We ran HSE on Cs2SnPbSe6 (space group P1) (-1% biaxial strain in the (001) plane) (remark: doubtful: it relaxed to a cell whose proportions differ from the given one's by over 8%) and found that its mean atomic volume is 37.7 Å³/atom. When Bi2BaS4 (space group #63) is calculated with r²SCAN, the median energy of optical excitations is 3.756 eV. We ran mBEEF on CuCoTi (space group #129) and found that its DOS near EF (about ±0.2 eV) is 0.463 states/eV per atom, its spin polarization P close to the Fermi level is -30.12 % and its largest atomic spin magnetic moment is 1.300 μB. We ran r²SCAN on MnK2S2 (space group #72) (+1.5% uniaxial strain along [100]) and found that its unit cell dimension a is 6.967 Å, its lattice parameter b is 12.59 Å, its lattice parameter c is 6.249 Å, its mass density is 2.390 g/cm³, its average nearest-neighbor distance ⟨dNN⟩ is 2.731 Å and its min. S–1NN distance is 2.442 Å. Experimentally, MnK2S2 (Ibam) has a = 6.932, b = 12.636, c = 6.179 Å (diffraction, on the paper's own axes). When W3HfSe5Te3 (space group #156) is calculated with LDA, the DOS near EF (about ±0.4 eV) is 0.442 states/eV per atom. We ran G0W0+BSE on ordered Sn0.5Si0.5O2 (space group #216) and found that its exciton binding energy (lowest direct state) is 1.818 eV, its optical gap (lowest bright exciton) is 5.960 eV and its refractive index n at 589 nm with electron-hole interaction is 1.440. When C5H13Cl3N2Cd (space group #4) (on the lattice of C5H13Cl3N2Zn) is calculated with HLE17, the harmonic mean of the directional hole effective masses is 3.914 m0. We ran GGA-PBEsol on AlAg2 (space group #71) and found that its mean atomic volume is 16.0 Å³/atom.